Formula & Space group & Theory & Theoretical band gap [eV] & lab value \\
\hline
HGaO2 & R3m & HLE17 & 4.72 & HGaO2 (Pnma): band gap = 4.9 eV (nanostructure, UV-vis absorption) \\